When trigonal potassium silicofluoride (P-3m1) is calculated with DFT-r2SCAN (remark: without LO-TO splitting), the highest-frequency Γ mode without LO–TO splitting is 721 cm^-1. In the lab, K2SiF6 (Fm-3m) shows a highest zone-centre phonon of 740 cm⁻¹ (powder, infrared absorption in Nujol mull).